DFT results

Cd8SSeTe6 (Pmm2, #25)
functional: r2SCAN
volume: 33.1 A^3/atom

gamma-indium(II) selenide (R3m, #160)
functional: LDA
volume: 27.9 A^3/atom

Si8GeC5Sn2 (Cm, #8)
functional: MACE-MPA-0 (machine-learned potential)
volume: 15.8 A^3/atom

CuBiO3 (R-3c)
functional: MACE-MPA-0 (machine-learned potential)
volume: 14.3 A^3/atom

elemental silicon (Cmcm, #63)
functional: optB88-vdW
volume: 20.4 A^3/atom
expt.: Si (Fd-3m): volume 20.02 Å³/atom (298 K, diffraction)

NiPtAl14 (Cmmm, #65)
functional: PBEsol
volume: 15.2 A^3/atom

InGa2As3 (I-4m2, #119)
functional: PET-OMAD-S (machine-learned potential)
volume: 24.5 A^3/atom

Nb4CN (P2_1/m, #11)
functional: PBEsol
volume: 13.6 A^3/atom

WPb2 (P6_222, #180)
functional: EAM (force field)
remark: doubtful: it relaxed to a cell whose proportions differ from the given one's by over 8%
volume: 25.9 A^3/atom

AlNO4 (P2_1, #4)
functional: MACE-MPA-0 (machine-learned potential)
volume: 11.7 A^3/atom

Bi3SbTe6 (Pm, #6)
functional: LDA
volume: 33.2 A^3/atom

tantalum(V) oxide (Cmmm, #65)
functional: LDA
volume: 13.5 A^3/atom
expt.: Ta2O5 (Pmmm): volume 12.73 Å³/atom (diffraction)

HfZrTi4N6 (Pm, #6)
functional: PBE
volume: 10.5 A^3/atom

ordered Hf0.5Zr0.5C (P4/mmm, #123)
functional: PBE
volume: 12.7 A^3/atom

LiAg2Cu2Cl5 (Cm, #8)
functional: PBE
volume: 21.8 A^3/atom

MgZn5O6 (P31m)
functional: MACE-MPA-0 (machine-learned potential)
volume: 12.4 A^3/atom

BaSrZnWO6 (F-43m, #216)
functional: LDA
volume: 12.5 A^3/atom

HfTiGe2O8 (P-1)
functional: MACE-MPA-0+D3(BJ) (machine-learned potential)
volume: 10.5 A^3/atom

NiCo2Si6 (P-3m1, #164)
functional: r2SCAN
volume: 12.6 A^3/atom

ordered SnTe1.5Se0.5 (Cm, #8)
functional: PBE+D3(BJ)
volume: 28.7 A^3/atom

wurtzite Si0.5Ge0.5 (P6_3mc, #186)
functional: r2SCAN
volume: 21.3 A^3/atom

ZrSnS4 (P2/m)
functional: PBE+D3(BJ)
volume: 22.1 A^3/atom

ordered Ga0.6Al0.4P (Cm, #8)
functional: GFN1-xTB (tight binding)
volume: 22.1 A^3/atom

In (I4/mmm)
functional: PBE
volume: 28.0 A^3/atom
expt.: volume 26.02 Å³/atom (diffraction)

C15 HfNi2 (Fd-3m)
functional: PBE
volume: 13.9 A^3/atom
expt.: volume 13.72 Å³/atom (diffraction)

CuSn4 (Ccce, #68)
functional: PBEsol
volume: 23.3 A^3/atom

NiCu4 (R-3m, #166)
functional: MACE-MPA-0 (machine-learned potential)
volume: 11.8 A^3/atom

YAg2 (I4/mmm)
functional: PET-OMat-S (machine-learned potential)
volume: 21.7 A^3/atom

rock-salt hafnium mononitride
functional: PET-OMat-S (machine-learned potential)
volume: 11.6 A^3/atom
expt.: volume 11.53 Å³/atom (diffraction)

TiSnSi8C10 (Pm, #6)
functional: LDA
volume: 10.9 A^3/atom

Cd3ZnTe2Se2 (Cmm2, #35)
functional: PBE
volume: 31.2 A^3/atom

SnGe2SeTe2 (P3m1)
functional: LDA
volume: 26.0 A^3/atom